Computed values

r²SCAN predicts that Mo3WS8 (space group Imm2) (+1.5% uniaxial strain along [100]) has a reciprocal of the direction-averaged inverse hole effective mass of 0.643 m0. PET-OMat-S (machine-learned potential) gives VBC (space group P-6m2) an atomic volume of 8 Å³/atom. LDA gives MgGeV2O8 (space group Amm2) (remark: doubtful) a reciprocal of the direction-averaged inverse hole effective mass of 1.404 m0. MACE-MPA-0 (machine-learned potential) gives PtPb (space group P63/mmc) a G_H of 26.59 GPa, a Hill-averaged Young's modulus of 71.90 GPa, a C11 of 100.1 GPa, a C12 of 65.85 GPa, a C13 of 56.74 GPa and a C33 of 190.4 GPa. PET-OMat-S (machine-learned potential) gives CsHg4As3 (cesium mercury arsenide) (space group P4/mmm) a C44 of 6.48 GPa, a Voigt-Reuss-Hill Poisson ratio ν_VRH of 0.352, a speed of sound (longitudinal, polycrystalline) of 1.952 km/s, an isotropic aggregate V_S of 0.933 km/s and a θ_D from elastic constants of 101.2 K. PET-OMat-S (machine-learned potential) predicts that ordered NiAs0.5Sb0.5 (space group Cm) has a min. optical phonon freq. at Γ (imag. as negative) of 23.19 cm⁻¹. r²SCAN+rVV10 predicts that intermetallic MnCoPd3Ni3 (space group P-4m2) has a density of electronic states g(E) within roughly 0.2 eV on either side of the Fermi level of 0.567 states/eV per atom, a spin polarization near the Fermi level of -54.46 % and a largest on-site spin moment of 3.821 Bohr magnetons. rev-vdW-DF2 gives ordered Ge0.25Si0.75O2 (space group Cmmm) a calculated VBM–CBM gap of 3.5 eV. PBE gives BaSrTi2O6 (space group P4/mmm) (+0.75% uniaxial strain along [001]) an atomic volume of 13 Å³/atom. PET-OMat-S (machine-learned potential) gives PbSi5C5Sn (space group P3) a min. optical phonon freq. at Γ (imag. as negative) of 103.5 cm⁻¹. PBE gives ordered Cs0.5Rb0.5H (space group P4/mmm) a min. optical phonon freq. at Γ (imag. as negative) of 17.21 cm⁻¹, a mean electronic dielectric constant ε_∞ of 3.417, a polarization-averaged long-wavelength refractive index of 1.849 and a birefringence (n_e − n_o) of -0.008. SevenNet-0 (machine-learned potential) gives Ca2NH (space group P-3m1) an atomic volume of 17 Å³/atom. When Ca2NH (Fd-3m) is measured, the volume is 16.28 Å³/atom (293 K, diffraction). PBE gives GaB2N2As (space group P3m1) (at 10 GPa) an atomic volume of 10 Å³/atom. LDA (VWN) predicts that CuO (copper oxide) (space group P4/nmm) has a calculated VBM–CBM gap of 0.0 eV. PBE predicts that Mn2Ir4HgGe (space group R-3m) (on the lattice of Mn2Co4HgGe) has a density of electronic states g(E) within roughly 0.2 eV on either side of the Fermi level of 0.537 states/eV per atom, a spin polarization near the Fermi level of 86.22 % and a largest on-site spin moment of 3.181 Bohr magnetons. LDA predicts that SnSi2CO8 (space group P-4m2) has an atomic volume of 17 Å³/atom. rev-vdW-DF2 predicts that Hf2MoS3Te3 (space group Cm) has a calculated VBM–CBM gap of 0.0 eV. PBEsol gives intermetallic BaAg2Ga (space group R-3m) (+1% biaxial strain in the (0001) plane) an ε_⊥ (normal to the (0001) plane) of -0.690 %. rev-vdW-DF2 gives a freestanding sheet of PbSnSe3 (lead tin selenide) (+1.2% uniaxial strain in its plane, at right angles to a shortest lattice vector) a density of electronic states g(E) within roughly 0.2 eV on either side of the Fermi level of 0.376 states/eV per atom, an energy relative to the unstrained structure of 0.632 meV per atom and a uniaxial stress as force per unit width (positive for tension) of 0.548 N/m. r²SCAN predicts that TiCrN (titanium chromium nitride) (space group Cmmm) has a density of electronic states g(E) within roughly 0.2 eV on either side of the Fermi level of 0.842 states/eV per atom. PBEsol predicts that 1:2 ordered perovskite Ba3MgNb2O9 (at 2.5 GPa) (remark: doubtful) has a reciprocal of the direction-averaged inverse hole effective mass of 1.216 m0. WC predicts that Cs2Se (space group Fdd2) has a calculated minimum direct band gap of 2.093 eV. PBE predicts that intermetallic TiMoCr2 (space group Fm-3m) has a density of electronic states g(E) within roughly 0.2 eV on either side of the Fermi level of 1.015 states/eV per atom and an avg. Fermi velocity v_F of 4.164 10⁵ m/s. PBEsol predicts that ordered Sn0.25Si0.75C (space group Cm) (remark: without LO-TO splitting) has a highest optical phonon frequency at Γ of 828 cm⁻¹.